DFT (r2SCAN) gives the (10-11) surface of ScMn6Sn6 (P6/mmm) a work function of 4.3 eV.
DFT (r2SCAN) predicts that Ca2InPN4 (P2_1) has a lattice thermal conductivity along a at 300 K by the Boltzmann equation in r2SCAN of 7.24 W/(m K), a lattice thermal conductivity along b at 300 K by the Boltzmann equation in r2SCAN of 6.22 W/(m K), a lattice thermal conductivity along c at 300 K by the Boltzmann equation in r2SCAN of 8.08 W/(m K), a free path beyond which half of the heat is carried at 300 K by the Boltzmann equation in r2SCAN of 63.4 nm, a mean lattice thermal conductivity with one isotope of each element at 300 K by the Boltzmann equation in r2SCAN of 7.15 W/(m K) and a share of the heat-carrying phonons' scattering that is by four-phonon collisions at 300 K by the Boltzmann equation in r2SCAN of 4.7 %.
DFT (r2SCAN) gives B2 NiAl (Pm-3m) a volume of 12 Å³ per atom. Experiment gives it a volume of 11.96 Å³/atom (diffraction).
hybrid DFT (HSE06) gives Ba3PbCl4F4 (P4mm) a calculated least direct gap of 6.17 eV.